Simulation summary

* Te-I: PBEsol (remark: doubtful: the gap is so narrow that the bands may be crossed or inverted) calculated lowest direct band-gap energy E_dir 0.102 eV; vs experiment: band gap = 0.33 eV